Calculated properties

Q: What does DFT-PBEsol give for orthorhombic O<sub>3</sub>SrZr (Pnma) (-1% strain applied along the [010] axis)?
A: The volume is 13.6 A^3/atom.
As measured, unstrained O3SrZr (Pnma) has a volume of 13.79 Å³/atom (diffraction).

Task: estimate the PET-OMat-S (machine-learned potential) result for Ca2HgSb (Fm-3m) (+1% biaxial strain in the (111) plane).
Answer: strain energy per atom 1.050 meV atom⁻¹ and average in-plane stress (tensile positive) 0.590 GPa

Q: What does DFT-PBE give for Nb<sub>5</sub>Ti (P2/m)?
A: The DOS within ~0.2 eV of E<sub>F</sub> is 1.456 states/eV per atom.

Q: What does SevenNet-l3i5 (machine-learned potential) give for CeNO4 (I41/amd)?
A: The elastic modulus C<sub>44</sub> is 44.96 GPa, the VRH Poisson's ratio is 0.375, the longitudinal wave speed c<sub>L</sub> in a polycrystal is 5.245 km/s, the polycrystalline shear wave velocity is 2.345 km/s and the Debye temperature (elastic) is 344.1 K.

Q: What does DFT-HSE06 give for Pb<sub>3</sub>Se<sub>2</sub>Sn<sub>2</sub>Te<sub>3</sub> (I4mm)?
A: The calculated minimum direct energy gap is 0.462 eV.

Task: estimate the DFT-HSE06 result for ILaNaP (P4/mmm) (at the lattice parameters of NaLaAsI).
Answer: calculated band gap 0.83 eV

Q: What does PET-OMat-S (machine-learned potential) give for Mg3Cd3P4 (P-42m)?
A: The volume is 23.1 A^3/atom.

Task: estimate the DFT-PBE result for C<sub>4</sub>GeSi<sub>4</sub>Sn (P3m1).
Answer: a-axis length 3.293 Å, lattice constant c 14.22 Å, ρ 4.373 g/cm^3 and average nearest-neighbor distance 1.970 Å

Q: What does SevenNet-l3i5 (machine-learned potential) give for BaYO3 (Imma)?
A: The formation energy from the elements is -2.72 eV atom⁻¹.

Task: estimate the DFT-PBE result for Cd<sub>3</sub>SeTe<sub>2</sub> (C222) ((100) biaxial strain, ε = -1.5%).
Answer: volume 29.6 A^3/atom

Q: What does PBE+D4 give for simple cubic Se (at 4 GPa)?
A: The DOS within ~0.2 eV of E<sub>F</sub> is 0.454 states/eV per atom and the mean Fermi velocity ⟨v<sub>F</sub>⟩ is 16.82 10⁵ m/s.

Q: What does PBE+U give for Cr<sub>4</sub>Mn<sub>3</sub>O<sub>12</sub>Y (Im-3)?
A: The net spin moment is 1.20 μB/atom.